As measured, Ba2InSbSe5 (Cmc21) has a volume of 29.56 Å³/atom (153 K, diffraction). We ran HSE06+D3 on Ba2InSbSe5 (No. 36) and found that its volume is 28.6 Å³ per atom.
As measured, Ba2TbNbO6 (I4/m) has a = 5.984, c = 8.482 Å (diffraction). We ran r2SCAN+rVV10 on Ba2TbNbO6 (No. 87) and found that its lattice constant a is 5.953 Å and its lattice constant c is 8.497 Å.
We ran B3LYP on galenobismutite (PbBi2S4) (remark: it relaxed far from the starting structure) and found that its isotropic shear modulus is 11.4 GPa, its isotropic Young's modulus is 29.4 GPa, its isotropic Poisson's ratio is 0.291, its elastic constant C11 is 27.3 GPa, its elastic constant C12 is 10.8 GPa and its elastic constant C13 is 3.6 GPa.
Experiment gives YIr (Pm-3m) a formation enthalpy of -132 kJ/mol (powder, direct synthesis calorimetry at 1473 K). We ran B3LYP on B2 YIr (No. 221) and found that its energy of formation is -1.12 eV per atom.
When B3 beryllium sulphide is calculated with LAK, the theoretical least direct gap is 6.53 eV.
Measurements on CaBr2 (Pnnm) find a = 6.584, b = 6.871, c = 4.342 Å (diffraction, on the paper's own axes). We ran AM05 on CaCl2-type calcium dibromide and found that its lattice constant a is 6.641 Å, its lattice constant b is 6.899 Å and its lattice constant c is 4.342 Å.
In the lab, FeS2 (Pa-3) shows a volume of 13.24 Å³/atom (diffraction). When pyrite iron disulphide (No. 205) is calculated with RPBE, the volume is 13.5 Å³ per atom.
In experiments on EuF2 (Fm-3m), the formation enthalpy is -1188 kJ/mol. We ran vdW-DF2 on EuF2 (Fm-3m) and found that its energy of formation is -4.09 eV per atom.
In the lab, PrFe4P12 (Im-3) shows a volume of 14.03 Å³/atom (diffraction). When filled skutterudite PrFe4P12 is calculated with r2SCAN+rVV10, the volume is 13.8 Å³ per atom.
Experiment gives NaF (Fm-3m) a band gap of 11.6 eV (NaCl structure). When rock-salt NaF (Fm-3m) (on the r2SCAN structure) is calculated with evGW0, the theoretical least direct gap is 12.44 eV.
We ran r2SCANh on Sr2(VO)3(SeO3)5 (No. 62) (remark: in its own antiferromagnetic order) and found that its net moment is 0.00 μB per atom.
When Cs2Sb (No. 62) is calculated with HSE06, corrected for spin-orbit coupling (remark: it relaxed far from the starting structure), the energy of formation is -0.47 eV per atom.
We ran hybrid DFT (HSE06) on huntite-type gadolinium ferroborate and found that its bulk modulus is 182 GPa.
When sillenite Bi12GeO20 (on the r2SCAN structure) is calculated with QSGW, the theoretical least direct gap is 5.13 eV.
In experiments on TiNiSb (F-43m), a = 5.872 Å (diffraction). We ran r2SCAN+D3 on TiNiSb (F-43m) and found that its lattice constant a is 5.876 Å.
We ran B3LYP on BaGa2Si2O8 (C2/c) and found that its electronic permittivity is 2.59.
We ran DFT (r2SCAN) on zinc tungsten oxide (ZnWO4) (No. 13) (remark: the highest polar mode's) and found that its TO phonon at Γ is 860 cm⁻¹.
As measured, K2FeGe3Se8 (P21) has a band gap of 1.95 eV (monoclinic). We ran r2SCANh on K2FeGe3Se8 (P21) and found that its theoretical band gap is 1.70 eV.
When FeF2 (P42/mnm) is measured, the bulk modulus is 103.7 GPa (298 K, from measured elastic constants). We ran HSEsol on rutile FeF2 (P42/mnm) and found that its bulk modulus is 114 GPa.
When Cr3C2 (Pnma) is calculated with BEEF-vdW, the net moment is 0.00 μB per atom.
When α′-NaV2O5 is calculated with r2SCAN+D3, the energy of formation is -2.57 eV per atom.
When Ir (Fm-3m) is measured, the shear modulus is 210 GPa (fcc, 293 K), the Young's modulus is 517 GPa (polycrystal, annealed), the Poisson's ratio is 0.26, the C11 is 600 GPa (fcc, single crystal, 298 K) and the C12 is 242 GPa (single crystal, 300 K). We ran RPBE on fcc iridium and found that its isotropic shear modulus is 213 GPa, its isotropic Young's modulus is 527 GPa, its isotropic Poisson's ratio is 0.237, its elastic constant C11 is 562 GPa, its elastic constant C12 is 219 GPa and its elastic constant C13 is 219 GPa.
Experimentally, Bi2Te3 (R-3m) has a bulk modulus of 28.1 GPa (powder, equation-of-state fit below 3.2 GPa). When rhombohedral bismuth(III) telluride (No. 166) is calculated with r2SCAN+rVV10, Reuss's bound, as under hydrostatic pressure, the bulk modulus is 28 GPa.
Experiment gives NaCl (Fm-3m) a formation enthalpy of -411.3 kJ/mol (cubic, 298 K). When rock-salt NaCl (No. 225) is calculated with DFT (r2SCAN), the energy of formation is -2.10 eV per atom.